Computed values

GGA-PBE run on CoCuAl2 in #123, at 2 GPa finished: total magnetic moment per atom = 0.12 μB/atom
r²SCAN run on PbCr2O4 in #40 finished: total magnetic moment per atom = 0.86 μB/atom
GGA-PBE run on IrMn in P4/mmm (remark: not the ground state) finished: total magnetic moment per atom = 0.63 μB/atom
LDA run on W2MnB2 in P4/mbm finished: total magnetic moment per atom = 0.34 μB/atom
PBE+U run on Li3EuAl8 in #65 finished: total magnetic moment per atom = 0.00 μB/atom
PBE+U run on BaCrO2 in #123, -2% biaxial strain in the (001) plane finished: total magnetic moment per atom = 0.00 μB/atom
SCAN run on TiRu2IrO8 in #47 (remark: doubtful) finished: total magnetic moment per atom = 0.09 μB/atom
BLYP run on TaTiN2 in #187 finished: total magnetic moment per atom = 0.00 μB/atom
LDA run on hcp Ni, -0.8% uniaxial strain along [1-100] finished: total magnetic moment per atom = 0.65 μB/atom; vs expt.: unstrained Ni (fcc, Fm-3m): saturation moment per atom 0.61 μB (298 K)
GGA-PBEsol run on Fe2Ni5 in #12, +4.5% biaxial strain in the (001) plane, other dimensions held finished: total magnetic moment per atom = 1.22 μB/atom
RPBE run on PdNiAg2 in Pmmm, +1.6% biaxial strain in the (010) plane, other dimensions held finished: total magnetic moment per atom = 0.13 μB/atom
r²SCAN run on Na4IrO4 in #87, -3.6% uniaxial strain along [110] finished: total magnetic moment per atom = 0.07 μB/atom
optB88-vdW run on Hf2WTiO8 in #35, -2.4% uniaxial strain along [001] finished: total magnetic moment per atom = 0.16 μB/atom
LDA run on Fe2CoPd2 in #107 finished: total magnetic moment per atom = 1.54 μB/atom
rSCAN run on Bi2TiFeO6 in Amm2 finished: total magnetic moment per atom = 0.40 μB/atom
AM05 run on SrBaRu2O6 in #225, at 4 GPa finished: total magnetic moment per atom = 0.22 μB/atom
PBE+D3(BJ) run on W2MoReSe8 in P3m1, -2% uniaxial strain along [1-100] finished: total magnetic moment per atom = 0.00 μB/atom
r²SCAN run on RuMnCoSi in #216 finished: total magnetic moment per atom = 1.01 μB/atom; vs expt.: RuMnCoSi (alloy, Fm-3m): saturation moment per atom 0.98 μB (3 K, vibrating sample magnetometry)
PBE+U run on V3NiP4O16 in #6 finished: total magnetic moment per atom = 0.04 μB/atom
GGA-PBEsol run on Ni3Fe in R-3m, +2% uniaxial strain along [11-20] finished: total magnetic moment per atom = 1.07 μB/atom; vs expt.: unstrained Ni3Fe (Pm-3m): saturation moment per atom 1.183 μB (magnetic induction)
vdW-DF-C09 run on H12CuGeN2O6 in P-1, on the lattice of H12CuSnN2O6 finished: total magnetic moment per atom = 0.05 μB/atom
rev-vdW-DF2 run on TiSi2C2Sn in #156 finished: total magnetic moment per atom = 0.04 μB/atom
BLYP run on Sr2CoMnO5 in #123, +2.4% uniaxial strain along [001], other dimensions held finished: total magnetic moment per atom = 0.62 μB/atom
revPBE run on LuVIn in #42, +1.5% biaxial strain in the (010) plane finished: total magnetic moment per atom = 0.00 μB/atom
GGA-PBE run on MgFe6In6 in P6/mmm finished: total magnetic moment per atom = 0.98 μB/atom
PBEsol+U run on FeOF in #31 finished: total magnetic moment per atom = 0.00 μB/atom
PBE+U run on PbSbVO5 in #2 finished: total magnetic moment per atom = 0.00 μB/atom
WC run on Mn2AuZn in P4/mmm, +2.25% uniaxial strain along [110] (remark: not the ground state) finished: total magnetic moment per atom = 1.91 μB/atom
GGA-PBEsol run on Co7Cu3 in #38, -2% uniaxial strain along [010] finished: total magnetic moment per atom = 1.10 μB/atom
GGA-PBEsol run on NdOBr in P4/nmm (remark: not the ground state) finished: total magnetic moment per atom = 1.00 μB/atom
r²SCAN run on FeCo5O8 in #166 finished: total magnetic moment per atom = 0.00 μB/atom
LDA run on YCo5 in P6/mmm, -1% biaxial strain in the (0001) plane finished: total magnetic moment per atom = 1.08 μB/atom; vs expt.: unstrained YCo5 (P6/mmm): saturation moment per atom 1.367 μB